According to WC, VFeSb$_{2}$O$_{8}$F$_{2}$ (space group P$\bar{1}$) has a magnetic moment per atom of 0.22 μB/atom.
At the r²SCAN+D3(BJ) level, Mo2ZrSnS8 (space group Amm2) shows a magnetic moment per atom of 0.05 μB/atom.
At the DFT-PBEsol level, L12 Pd$_{3}$Cr shows a magnetic moment per atom of 0.00 μB/atom.
According to optB86b-vdW+SOC, Au$_{3}$Cr (space group Pm$\bar{3}$m) (under biaxial strain of -2% in the (001) plane) has a magnetic moment per atom of 1.11 μB/atom.
According to DFT-PBEsol, AlIrO$_{4}$ (space group Pmmm) (50% unlike-species pairs, Pmmm ordering) has a magnetic moment per atom of 0.01 μB/atom.
According to optB88-vdW, VNaCs$_{2}$ClF$_{5}$ (space group I4mm) (FM state) has a magnetic moment per atom of 0.20 μB/atom.
At the TPSS level, Ir$_{3}$Cr (space group Pm$\bar{3}$m) ([111] axis strained uniaxially by +1.5%) shows a magnetic moment per atom of 0.30 μB/atom.
According to HISS, VPt3 (space group I4/mmm) (on the lattice of VAg3) has a magnetic moment per atom of 0.34 μB/atom. Experimentally, unstrained VPt3 (I4/mmm) has a saturation moment per atom of 0.025 μB (4.2 K, high-field magnetization to 150 kOe).
At the DFT (r2SCAN) level, ZnNi$_{2}$Pd (space group P4/mmm) shows a magnetic moment per atom of 0.34 μB/atom.
At the BEEF-vdW level, Ni$_{3}$FeMn$_{4}$ (space group Pmmm) shows a magnetic moment per atom of 2.10 μB/atom.
At the HISS level, InPt$_{2}$U (space group I4/mmm) (under biaxial strain of +2% in the (001) plane) shows a magnetic moment per atom of 0.00 μB/atom.
At the HSE12s level, Nb3Cr3C2N4 (space group P3m1) shows a magnetic moment per atom of 0.62 μB/atom.